[DFT-r2SCAN] CaUH5 in P4/mmm, tetragonal (remark: the magnetic order is undecided): largest atomic magnetic moment = 2.21 Bohr magnetons, magnetic polarization J = 0.45 T, absolute spin polarisation at the Fermi level = 90 %, energy of the lowest non-ferromagnetic order relative to the ferromagnetic state = 1 meV per magnetic atom
[r2SCAN+U] CsFeO2 in I-42d: largest atomic magnetic moment = 3.67 Bohr magnetons, magnetic polarization J = 0.00 T, energy of the lowest non-ferromagnetic order relative to the ferromagnetic state = -343.7 meV per magnetic atom; vs experimental value: CsFeO2 (Pbca): ordered moment = 3.9 μB (for Fe, neutron powder diffraction)
[r2SCAN+rVV10] CsKCd2Cl6 in Fm-3m, cubic: crystallographic density Dx = 3.62 g/cm3, energy above the convex hull of competing phases = 34 meV atom⁻¹, E_coh = 3.03 eV atom⁻¹
[DFT-PBE] half-Heusler LiAlSi: crystallographic density Dx = 1.97 g/cm3, energy above the convex hull of competing phases = -86 meV atom⁻¹, E_coh = 3.42 eV atom⁻¹
[DFT-PBE] Sc2UO6 in P4_2/mnm, tetragonal: crystallographic density Dx = 5.96 g/cm3, energy above the convex hull of competing phases = -22 meV atom⁻¹, E_coh = 7.05 eV atom⁻¹
[DFT-r2SCAN] RbK(BF4)2 in R-3m, rhombohedral: B0 = 19 GPa
[r2SCAN+U] Na2LiNi3O6 in P-1, triclinic: crystallographic density Dx = 4.78 g/cm3, energy above the convex hull of competing phases = 19 meV atom⁻¹
[r2SCANh] Ba2ZrTiO6 in Amm2, orthorhombic: computed energy band gap = 4.14 eV; vs experimental value: Ba2ZrTiO6 (alloy, Pm-3m): band gap = 3.3 eV (diffuse reflectance)